Q: What does HSE06+D3 give for KPS2 (C2/c)?
A: The theoretical VBM–CBM gap is 1.91 eV.

Task: estimate the r²SCAN result for K2PdIF3 (Amm2).
Answer: theoretical VBM–CBM gap 0.58 eV

Task: estimate the r²SCAN+rVV10 result for indium gallium sulfide (InGaS3) (R3m).
Answer: ρ 4.24 g/cm3, ΔE vs. competing phases 138 meV/atom and cohesive energy 3.65 eV atom⁻¹

Task: estimate the r²SCAN+rVV10 result for hafnium nickel arsenide (HfNi4As2) (P4_2/mnm).
Answer: formation energy from the elements -0.53 eV atom⁻¹

Q: What does r²SCAN+rVV10 give for AgIn2AsSe2 (R3m)?
A: The formation energy from the elements is -0.33 eV atom⁻¹.

Q: What does HSE06 give for fluorite CdF2 (Fm-3m)?
A: The theoretical VBM–CBM gap is 5.26 eV.
In experiments on it, the band gap is 7.8 eV (an indirect gap, at an unstated temperature).

Q: What does r²SCAN+rVV10, at 0 K, by one route give for NbSBr3 (C2)?
A: The spontaneous polarization Ps is 48.1 μC/cm².

Task: estimate the r²SCAN result for intermetallic LiZrPd2 (P4/mmm).
Answer: V/N 16.3 A^3/atom

Task: estimate the r²SCAN+rVV10 with independent particles and HSE06's gap, at 589 nm result for barium aluminum telluride (Ba3Al2Te6) (C2/c).
Answer: optical birefringence at λ = 589 nm (provided ħω is below the direct bandgap) 0.084 and sub-direct-gap refractive index n(589 nm) 2.73

Q: What does PET-OMAD, anharmonic (SCPH), static frequency at 300 K (on a structure that the potential relaxed and DFT didn't) give for PbGeTe2 (R-3m) (temperature: 300)?
A: The lowest static optical phonon frequency at Γ (SCPH, ML potential, 300 K) is 41 cm⁻¹.

Task: estimate the r²SCAN result for half-Heusler ZrNiGe (F-43m).
Answer: V/N 16.7 A^3/atom

Task: estimate the a learned potential, quasi-harmonic to first order, on a structure that the potential relaxed and DFT didn't result for tantalum rhodium germanide (TaRhGe) (Pnma).
Answer: coefficient of linear thermal expansion parallel to c at room temperature (machine learning force field) 8.7 ×10⁻⁶ K⁻¹

Task: estimate the r²SCAN with the coupling to phonons result for intermetallic LuYHg2 (Fm-3m).
Answer: electronic heat capacity coefficient γel (r2SCAN functional) 8.39 mJ/(mol K²)

Q: What does PBEsol give for dolomite-type BaTi(BO3)2 (R-3)?
A: The theoretical minimum vertical gap between the valence and conduction bands is 2.62 eV.

Q: What does r²SCAN give for SrB2O3F2 (P321)?
A: The formation energy from the elements is -3.16 eV atom⁻¹.

Q: What does r²SCAN give for Cu3S2 (P-421m)?
A: The V/N is 15.3 A^3/atom.